Computed values

PBE gives the (100) surface of PbSnSe2 (lead tin selenide) in P4/nmm (8.7 Å film) a ⟨dNN⟩ of 2.842 angstrom, a film thickness measured between the outermost atomic centers of 6.561 angstrom and a minimum nearest-neighbour distance of 2.810 angstrom.

LDA predicts that the (100) GaAl2N2As surface in I-4m2 (5.1 Å film) has a specific surface energy of 1.3 J m⁻².

r2SCAN predicts that the (010) surface of MgCdZn2S4 (magnesium cadmium zinc sulfide) in Cm (3.9 Å film) has a ⟨dNN⟩ of 2.293 angstrom, a film thickness measured between the outermost atomic centers of 2.837 angstrom and a minimum nearest-neighbour distance of 2.247 angstrom.

PET-OMat-S (machine-learned potential) predicts that a neutral silicon vacancy (V_Si) in C54 TiSi2 in Fddd (36-atom cell, Ti-rich) has a formation enthalpy of 1.3 eV.

r2SCAN+rVV10 gives a neutral lead vacancy (V_Pb) in Pb2ScNbO6 (lead scandium niobium oxide) in Amm2 (30-atom cell, from the pure elements) a formation enthalpy of 4.7 eV.

LAK predicts that the (100) surface of Pb2SnTiO6 (lead tin titanium oxide) in I4/m (11.4 Å film) has an IP of 6.2 eV.

LDA predicts that the (001) surface of FeSb2 (iron antimonide) in Pnnm (7.8 Å film) (remark: doubtful) has an electron work function of 4.4 eV.

GW (G0W0@PBE) predicts that Bi4SeS3I4 in Pm has a calculated band-gap energy of 2.5 eV.

PBE predicts that AlSb (aluminum antimonide) in P3m1 has an a of 4.396 angstrom and a c lattice constant of 7.228 angstrom.

PBEsol predicts that gold incorporated on the osmium sublattice (Au_Os) in B2 TiOs in Pm-3m (1 in 16) has an a of 3.069 angstrom, a ⟨dNN⟩ (dopant site, 8-fold coordination) of 2.704 angstrom and a relative change in mean atomic volume of 0.815 %.

LDA predicts that the (100) surface of Mn-Fe-Ni compound MnFeNi2 in I-4m2 (7.1 Å film) has an electron work function of 4.2 eV.

PET-OMAD-S (machine-learned potential) gives Ge2S3Se in R-3m an atomic volume of 20 Å³ per atom.

PBE gives the (100) surface of BaHfTe3 (barium hafnium telluride) in Pnma (16.1 Å film) an IP of 5.1 eV.

LDA gives silver incorporated on the barium sublattice (Ag_Ba) in rhombohedral double perovskite Ba2BiTaO6 (1 in 6) (remark: doubtful) a total spin magnetic moment of the cell of 0.005 Bohr magnetons and a maximum spin magnetic moment on a single atom of 0.000 Bohr magnetons.

SevenNet-0 (machine-learned potential) gives Sc2BAlN4 in P3m1 an atomic volume of 11 Å³ per atom.

PBE gives phosphorus incorporated on the silicon sublattice (P_Si) (site 1 of 5) in SnSi5C6 in P3m1 (1 in 15) a substitutional energy of 1.9 eV.

PBE predicts that Al2B2PN3 in P3m1 has an atomic volume of 10 Å³ per atom.

PET-OMat-S (machine-learned potential) predicts that antimony incorporated on the tellurium sublattice (Sb_Te) in Ge4TeSe3 in R3m (1 in 4) has a substitutional energy of 0.6 eV.

PBE predicts that the (001) GeTe surface in Pnma (8.5 Å film) has a ⟨dNN⟩ of 2.798 angstrom, a film thickness measured between the outermost atomic centers of 6.718 angstrom and a minimum nearest-neighbour distance of 2.796 angstrom.

LDA gives a neutral selenium antisite on the platinum site (Se_Pt) (next to 3 S and 3 Se) in Pt3S2Se4 in P-3m1 (36-atom cell) (remark: doubtful: the average over energy may be far from the value at the Fermi level itself, and can even change the other way) an electronic DOS in a window of about ±0.4 eV centered on the Fermi energy of 0.248 states/eV per atom.

SevenNet-0 (machine-learned potential) predicts that the (001) anatase-type SnO2 surface (20.8 Å film) has a specific surface energy of 1.3 J m⁻².

PBEsol gives a (001)-oriented film of NbC (niobium carbide) (about 11 Å thick, with Hf for the outermost Nb) an electron work function of 3.4 eV.

SevenNet-0 (machine-learned potential) gives Ta2VCo6Ni3 in R3m a Hill shear modulus of 57.60 GPa, an E_Hill of 159.3 GPa, a maximum zone-centre phonon frequency ω_max of the modelled cell of 268.2 cm⁻¹, an E_mix (ref. VCo2Ni and TaCo2Ni, both R-3m) of 22.46 meV atom⁻¹, a VRH Poisson's ratio of 0.383 and a longitudinal wave speed cL in a polycrystal of 5.244 km s⁻¹.

r2SCAN+rVV10 gives a 2D sheet of 1T-CrTe2 in P-3m1 (2 layers) an electronic DOS in a window of about ±0.2 eV centered on the Fermi energy of 0.480 states/eV per atom, a spin polarization ratio near the Fermi energy of 33.12 % and a maximum spin magnetic moment on a single atom of 3.012 Bohr magnetons.

HSE06@PBE predicts that the (11-20) surface of BiYO3 (bismuth yttrium oxide) in P3m1 (5.6 Å film) has a calculated band-gap energy of 3.5 eV. Measurements on BiYO3 (defective fluorite-type cubic, Fm-3m) find a smallest direct gap of 3.6 eV (film, spectroscopic ellipsometry and optical transmission).

MACE-MPA-0 (machine-learned potential) predicts that Ti8C3N in C222 has an atomic volume of 13 Å³ per atom.

PET-OMAD-S (machine-learned potential) predicts that LaPd2Sb2 (lanthanum palladium antimonide) in P4/nmm has an E_f of -0.9 eV/atom.

MACE-MPA-0 (machine-learned potential) predicts that the (11-20) surface of CaZn2Sb2 (calcium zinc antimonide) in P-3m1 (6.7 Å film) has a specific surface energy of 0.5 J m⁻².

PBEsol0 gives a neutral zinc vacancy (V_Zn) in Mg4ZnO5 (magnesium zinc oxide) in R-3m (40-atom cell) a calculated width of the largest electronic gap close to EF of 4.895 eV, a calculated energy separation between the highest filled and lowest empty states of 0.000 eV, a total spin magnetic moment of the cell of 2 Bohr magnetons and a maximum spin magnetic moment on a single atom of 0.252 Bohr magnetons.

PBE predicts that the (100) GeTiO4 surface in Cmmm (16.2 Å film) has a calculated band-gap energy of 1.2 eV.

PBE+D3(BJ) predicts that phosphorus incorporated on the sulfur sublattice (P_S) (site 2 of 3) in NbWS3Se in Pmm2 (8.33% P) has an a of 3.266 angstrom, a lattice constant b of 12.05 angstrom, a c lattice constant of 5.660 angstrom, a ⟨dNN⟩ (dopant site, 3-fold coordination) of 2.438 angstrom and a relative change in mean atomic volume of -0.457 %.

PBEsol predicts that PtNi3Ge2Si2 in P4mm (under -1% of biaxial strain in the (001) plane) has an electronic DOS in a window of about ±0.4 eV centered on the Fermi energy of 0.304 states/eV per atom.